Compound & Symmetry & Case & Method & Remark & Result & observed \\
\hline
tetragonal Fe2B & I4/mcm & - & HISS & - & D(E) averaged from about 0.4 eV below to about 0.4 eV above E$_{F}$ 0.243 states/eV per atom; spin polarization near the Fermi level -2.32 %; largest on-site spin moment 2.906 μ_B & ordered moment 1.9 μB (tetragonal CuAl2-type, for Fe) \\
AlInSc & P-6m2, hexagonal & - & BLYP & - & D(E) averaged from about 0.4 eV below to about 0.4 eV above E$_{F}$ 0.466 states/eV per atom & - \\
Ta2GaC MAX phase & P63/mmc & O substituting for C, 1 in 8 & r2SCAN & - & D(E) averaged from about 0.4 eV below to about 0.4 eV above E$_{F}$ 0.357 states/eV per atom & - \\
Hf$_{2}$Se$_{5}$SnTe & Cm, monoclinic & neutral Se vacancy defect ($\mathrm{Vac_{Se}}$) (site 4 of 5), 27-site supercell & rVV10 & - & D(E) averaged from about 0.4 eV below to about 0.4 eV above E$_{F}$ 0.363 states/eV per atom & - \\
Ca$_{2}$Pt$_{4}$Si$_{3}$Sn & P-4m2, tetragonal & - & MVS & - & D(E) averaged from about 0.4 eV below to about 0.4 eV above E$_{F}$ 0.387 states/eV per atom & - \\
AsRhSr & P6$_{3}$/mmc, hexagonal & neutral As self-interstitial ($\mathrm{As_{i}}$), 24-site supercell & LDA & - & D(E) averaged from about 0.4 eV below to about 0.4 eV above E$_{F}$ 0.622 states/eV per atom & - \\
Rh$_{3}$W & P6$_{3}$/mmc, hexagonal & - & r2SCAN & - & D(E) averaged from about 0.4 eV below to about 0.4 eV above E$_{F}$ 0.678 states/eV per atom & - \\
ordered Sn$_{0.125}$Ge$_{0.625}$Si$_{0.25}$ & Pmm2, orthorhombic & neutral Sn vacancy defect ($\mathrm{Vac_{Sn}}$), 32-site supercell & PBEsol & - & D(E) averaged from about 0.4 eV below to about 0.4 eV above E$_{F}$ 0.202 states/eV per atom & - \\
InNb$_{3}$ & P4/mmm, tetragonal & neutral In vacancy defect ($\mathrm{Vac_{In}}$), 32-site supercell & r2SCAN & - & D(E) averaged from about 0.4 eV below to about 0.4 eV above E$_{F}$ 0.651 states/eV per atom & - \\
Au13In3 & P-6m2 & - & r2SCAN & doubtful & D(E) averaged from about 0.4 eV below to about 0.4 eV above E$_{F}$ 0.275 states/eV per atom & - \\
Al$_{6}$CoCu & Pmmm, orthorhombic & neutral Co vacancy defect ($\mathrm{Vac_{Co}}$), 32-site supercell & PBEsol & - & D(E) averaged from about 0.4 eV below to about 0.4 eV above E$_{F}$ 0.428 states/eV per atom & - \\
CaScSn$_{6}$ & P4/mmm, tetragonal & substitutional Ta on the Sc site ($\mathrm{Ta_{Sc}}$), substitution level 1/4 & PBEsol & - & D(E) averaged from about 0.4 eV below to about 0.4 eV above E$_{F}$ 0.505 states/eV per atom & - \\
Au$_{4}$SbSn$_{2}$ & P2$_{1}$/m, monoclinic & substitutional Ag on the Au site ($\mathrm{Ag_{Au}}$) (7-fold site), substitution level 1/16 & PBEsol & - & D(E) averaged from about 0.4 eV below to about 0.4 eV above E$_{F}$ 0.419 states/eV per atom & - \\
C$_{2}$HfN$_{2}$Zr$_{3}$ & Pmm2, orthorhombic & substitutional Ti on the Zr site ($\mathrm{Ti_{Zr}}$) (site 3 of 3), substitution level 1/12 & PBEsol & - & D(E) averaged from about 0.4 eV below to about 0.4 eV above E$_{F}$ 0.241 states/eV per atom & - \\
AsSc$_{5}$Te$_{5}$ & C2/m, monoclinic & - & SOGGA & - & D(E) averaged from about 0.4 eV below to about 0.4 eV above E$_{F}$ 0.405 states/eV per atom & - \\
La3RuIn & R3c & Ag substituting for In, 1 in 6 & r2SCAN & - & D(E) averaged from about 0.4 eV below to about 0.4 eV above E$_{F}$ 0.776 states/eV per atom & - \\